First-principles data

In2Ga3PAs4 (I-4m2) by PBE+D3(BJ) (remark: doubtful: it includes the strain energy of another functional's geometry) -> formation energy -0.25 eV/atom
rhombohedral BiI$_{3}$, 2D form, layer number N = 1 by PBE+D3(BJ) -> formation energy -0.72 eV/atom
LiAg3 (I4/mmm) by WC (remark: doubtful: it includes the strain energy of another functional's geometry) -> formation energy -0.14 eV/atom
AuCu2AsSe3S (Cm) by PBE -> formation energy -0.06 eV/atom
ZrHfSiGeO$_{8}$ (I-4) by MACE-MPA-0+D3(BJ) (machine-learned potential) -> formation energy -3.07 eV/atom
Pt$_{2}$LaSi$_{2}$ (P4/nmm) by r²SCAN+SOC (remark: doubtful: it includes the strain energy of another functional's geometry) -> formation energy -1.18 eV/atom
Co$_{3}$TiHfGeSi$_{3}$ (Pm) by LDA (remark: doubtful: it includes the strain energy of another functional's geometry) -> formation energy -0.52 eV/atom
Fe5Co2PtNi2 (P4mm) by PBEsol -> formation energy -0.02 eV/atom
ZnCdSe$_{2}$ (R3m) by PET-OMat-S+D3(BJ) (machine-learned potential) -> formation energy -0.58 eV/atom
TiSn2S4Se2 (Cm) by PBE (remark: doubtful: it includes the strain energy of another functional's geometry) -> formation energy -0.60 eV/atom
AlGaTa$_{2}$ (Pmmm) by SevenNet-0 (machine-learned potential) (remark: doubtful: it relaxed to a cell whose proportions differ from the given one's by over 8%) -> formation energy -0.25 eV/atom
Al$_{4}$GaAs$_{5}$ (Cm) by PET-OMat-S (machine-learned potential) -> formation energy -0.45 eV/atom
LaCeTe$_{6}$ (Amm2), 2D form, layer number N = 1 by SevenNet-l3i5 (machine-learned potential) (remark: doubtful: it includes the strain energy of another functional's geometry) -> formation energy -1.04 eV/atom
SnMg$_{3}$ (Cmmm) by PET-OMat-S (machine-learned potential) -> formation energy -0.08 eV/atom
SnPbS2 (P4/mmm) by PET-OMat-S (machine-learned potential) -> formation energy -0.48 eV/atom
Hf3ZrS2Se4Te2, sheet by PET-OMAD-S (machine-learned potential) -> formation energy -1.26 eV/atom
CuSb$_{4}$AlTe$_{8}$ (C2/m), 2D form, layer number N = 1 by rev-vdW-DF2 -> formation energy -0.07 eV/atom
TiAs (P6$_{3}$/mmc) by PBE (remark: doubtful: it includes the strain energy of another functional's geometry) -> formation energy -0.92 eV/atom
NiRuGeSi (P2$_{1}$) by r2SCAN -> formation energy -0.41 eV/atom
CdCsBr$_{3}$ (P6$_{3}$/mmc) by PBE -> formation energy -1.54 eV/atom [observed: formation enthalpy -743 kJ/mol (powder, 298.1 K, solution calorimetry)]
BaPb$_{3}$HF$_{7}$ (Amm2) by PBEsol -> formation energy -2.32 eV/atom
TiZrO$_{4}$ (P2$_{1}$/m) by SevenNet-0 (machine-learned potential) -> formation energy -3.16 eV/atom [observed: TiZrO4 (orthorhombic alpha-PbO2 type, disordered, Pbcn): formation enthalpy -2015 kJ/mol (powder, 298 K, oxide-melt solution calorimetry with tabulated oxide enthalpies)]
Sb$_{2}$Se$_{2}$Te (R-3m) by PBE+D4 -> formation energy -0.20 eV/atom
alpha-quartz SiO$_{2}$ by r2SCAN -> formation energy -3.06 eV/atom [observed: formation enthalpy -910.7 kJ/mol (alpha quartz, single crystal, 298.15 K)]